Computed values

Crystal & Space group & System & expt. & Theory & Remark & Result \\
\hline
InGa₃As₂Sb₂ & P3m1, no. 156 & +1.6% biaxial strain parallel to (0001) & - & PET-MAD-S 1.6 (machine-learned potential) & - & softest optical mode frequency at q = 0 (negative if unstable) 34.65 cm^-1 \\
Al₃V₃N₈ & Pm, no. 6 & - & - & SevenNet-l3i5 (machine-learned potential) & - & softest optical mode frequency at q = 0 (negative if unstable) 50.16 cm^-1 \\
Ni₈PI & P4̄, no. 81 & - & - & PET-OMat-S (machine-learned potential) & - & softest optical mode frequency at q = 0 (negative if unstable) 29.55 cm^-1 \\
LaYSc₂O₆ & Fm3̄m, no. 225 & - & - & MACE-MPA-0 (machine-learned potential) & - & softest optical mode frequency at q = 0 (negative if unstable) -309.3 cm^-1 \\
Ga2AlPAs2 & P3m1 & +0.5% biaxial strain in the (0001) plane & - & DFT (PBE) & - & softest optical mode frequency at q = 0 (negative if unstable) 60.31 cm^-1 \\
SiSe₂ & P4₂/mnm, no. 136 & - & - & DFT (PBEsol) & - & softest optical mode frequency at q = 0 (negative if unstable) -117.0 cm^-1 \\
WS₂ & P6₃/mmc, no. 194 & +2.4% biaxial strain parallel to (0001) & - & PET-MAD-S 1.6+D3(BJ) (machine-learned potential) & - & softest optical mode frequency at q = 0 (negative if unstable) 22.46 cm^-1 \\
YSc₄N₅ & C2/m, no. 12 & - & - & DFT (r2SCAN) & - & softest optical mode frequency at q = 0 (negative if unstable) 179.3 cm^-1 \\
Sr₂SnNbO₆ & Pmm2, no. 25 & - & - & SevenNet-0 (machine-learned potential) & doubtful & softest optical mode frequency at q = 0 (negative if unstable) 36.80 cm^-1 \\
Pd₂Si & Fm3̄m, no. 225 & - & - & PET-OMat-S (machine-learned potential) & - & softest optical mode frequency at q = 0 (negative if unstable) 184.6 cm^-1 \\
SiSn & Pmma & - & - & PET-MAD-S 1.6 (machine-learned potential) & - & softest optical mode frequency at q = 0 (negative if unstable) 78.20 cm^-1 \\
Ga₂Al₄NAs₅ & P3m1, no. 156 & - & - & GFN1-xTB (tight binding) & - & softest optical mode frequency at q = 0 (negative if unstable) 30.52 cm^-1 \\
D03 Cu₃Al & Fm3̄m, no. 225 & - & - & MACE-MPA-0 (machine-learned potential) & - & softest optical mode frequency at q = 0 (negative if unstable) 151.5 cm^-1 \\
CrMoN₂ & P6₃/mmc, no. 194 & - & - & MACE-MPA-0 (machine-learned potential) & - & softest optical mode frequency at q = 0 (negative if unstable) 126.5 cm^-1 \\
delafossite CuRhO₂ & R3̄m, no. 166 & biaxially strained by +3% in the (0001) plane, cell otherwise fixed & - & DFT (PBEsol) & - & softest optical mode frequency at q = 0 (negative if unstable) 136.4 cm^-1 \\
graphite (C) & P6₃/mmc, no. 194 & biaxially strained by +3% in the (0001) plane, cell otherwise fixed & - & rVV10 & doubtful & softest optical mode frequency at q = 0 (negative if unstable) 36.35 cm^-1 \\
RuPtNi₂Al₄ & R3̄m, no. 166 & - & - & SevenNet-0 (machine-learned potential) & - & softest optical mode frequency at q = 0 (negative if unstable) 72.03 cm^-1 \\
rhombohedral Bi2Se3 & R-3m & at 6 GPa & - & GFN1-xTB (tight binding) & - & softest optical mode frequency at q = 0 (negative if unstable) 52.83 cm^-1 \\
Co₂TiWO₈ & Amm2, no. 38 & - & - & PET-OMat-S (machine-learned potential) & not the ground state & softest optical mode frequency at q = 0 (negative if unstable) 101.5 cm^-1 \\
ordered Ge₀.₁₂₅Si₀.₈₇₅C & R3m, no. 160 & - & - & PET-OMat-S (machine-learned potential) & - & softest optical mode frequency at q = 0 (negative if unstable) 96.29 cm^-1 \\
hcp Mg & P6₃/mmc, no. 194 & +1.5% biaxial strain parallel to (101̄0) & - & DFT (r2SCAN) & - & softest optical mode frequency at q = 0 (negative if unstable) 126.9 cm^-1 \\
vacancy-ordered double perovskite Rb₂PtCl₆ & - & - & refractive index 1.817 (powder, at 589 nm, grain immersion in white light) & DFT (PBEsol) & - & softest optical mode frequency at q = 0 (negative if unstable) 48.47 cm^-1; average high-frequency dielectric constant 3.355; polarization-averaged long-wavelength refractive index 1.832; linear birefringence (e-ray index minus o-ray index) 0.000 \\
KNbCl₆ & F4̄3m, no. 216 & - & - & SevenNet-l3i5+D3(BJ) (machine-learned potential) & - & softest optical mode frequency at q = 0 (negative if unstable) -27.49 cm^-1 \\
Mn₃CoSi₄ & R3, no. 146 & - & - & PET-OMat-S (machine-learned potential) & - & softest optical mode frequency at q = 0 (negative if unstable) 187.4 cm^-1 \\